Computed values

Within DFT-r2SCAN, Sn2CaBaO6 (P4/mmm) is found to have an electron effective mass m* of 0.22 mₑ.

Pt2CoTi3Si3 (P3m1) was studied in DFT-PBEsol, where its mean atomic volume equals 16 A^3/atom.

Hf2In4GeO12 (P1) was studied in PET-MAD-S 1.6 (machine-learned potential), where its bulk elastic modulus equals 190 GPa.

Within DFT-r2SCAN, Y3Co3In (Cmcm) is found to have a mean atomic volume of 20 A^3/atom.

Ni3Fe7 (C2/m) (+1% uniaxial strain parallel to [001]) was studied in MACE-MPA-0 (machine-learned potential), where its mean atomic volume equals 12 A^3/atom.

Nb2La2PbO9 (I4/mmm) was studied in LAK (remark: doubtful: it includes the strain energy of another functional's geometry), where its heat of formation equals -3.1 eV per atom.

ZrTiSi4 (P-1) (+4.5% shear strain between [100] and [010]) was studied in DFT-r2SCAN, where its N(E) within ~0.4 eV of E_F equals 0.304 states/eV per atom, its strain energy per atom equals 9.856 meV atom⁻¹ and its shear component of the stress tensor equals 4.316 GPa.

Si2CN4 (Aea2) (-1% uniaxial strain parallel to [010]) was studied in r²SCAN+rVV10, where its mean atomic volume equals 13 A^3/atom.

plutonium(III) oxyfluoride (P4/nmm) was studied in DFT-HSE06, where its magnetic moment per atom equals 1.7 μ_B/atom.

Within DFT-PBEsol, KAgGe2H6 (Pm) is found to have a bulk elastic modulus of 9 GPa.

Within DFT-PBEsol, ScGe3 (Cmcm) is found to have a N(E) within ~0.2 eV of E_F of 0.349 states/eV per atom.

Zn2HgBa (R3m) was studied in DFT-HSE06, where its mean atomic volume equals 28 A^3/atom.

CS14 (R-3m) (at p = 1.5 GPa) was studied in TASK, where its directionally averaged hole effective mass (harmonic mean) equals 1.891 mₑ.

Within DFT-PBEsol, PtRu4V5 (P4/mmm) is found to have a magnetic moment per atom of 0.1 μ_B/atom.

Pd3S (Cmcm) (-1.5% uniaxial strain parallel to [100]) was studied in PET-MAD-S 1.6 (machine-learned potential), where its mean atomic volume equals 16 A^3/atom.

NiGe2F6 (C2/m) was studied in MS1, where its calculated band gap E_g equals 3.2 eV.

Co2MnCrZr2 (Cmcm) was studied in DFT-r2SCAN (remark: doubtful: it relaxed to a cell whose proportions differ from the given one's by over 8%), where its lowest zone-center optical phonon frequency (negative if imaginary) equals 73.20 1/cm.

C6H2B2Cl2O4 (P-1) (at p = 4 GPa) was studied in HSE06+D3, where its unit cell dimension a equals 4.115 Å, its lattice parameter b equals 6.470 Å, its c-axis lattice parameter equals 7.087 Å, its volumetric mass density equals 2.193 g/cc, its average nearest-neighbor distance equals 1.340 Å and its d_min(C–first shell) equals 1.073 Å. Experimentally, C6H2B2Cl2O4 (P-1) has a = 4.411, b = 6.761, c = 7.515 Å (100 K, diffraction, on the paper's own axes).

K2MgBr2Cl2 (I4/mmm) was studied in r²SCAN+SOC, where its mean atomic volume equals 29 A^3/atom.

MgHg5SeTe5 (P3m1) was studied in DFT-r2SCAN, where its unit cell dimension a equals 4.586 Å, its c-axis lattice parameter equals 22.43 Å, its volumetric mass density equals 7.089 g/cc, its average nearest-neighbor distance equals 2.797 Å, its d_min(Mg–first shell) equals 2.706 Å and its longest Mg–X distance (X = first-shell neighbor) equals 2.812 Å.

Within DFT (LDA), NiPtCoSi6 (P3m1) is found to have a N(E) within ~0.2 eV of E_F of 0.193 states/eV per atom.

Within DFT-r2SCAN, SrPtGa2Ge (I4mm) (at 10 GPa) is found to have a mean atomic volume of 19 A^3/atom.

triclinic tetrathiafulvalene (C6H4S4) (at p = 2 GPa) was studied in PET-OMat-S+D3(BJ) (machine-learned potential), where its mean atomic volume equals 12 A^3/atom. Measurements on C6H4S4 (P-1) at ambient pressure find a volume of 14.46 Å³/atom (100 K, diffraction).

Hg2CdTe3 (I4/mmm) was studied in DFT-r2SCAN, where its mean atomic volume equals 28 A^3/atom.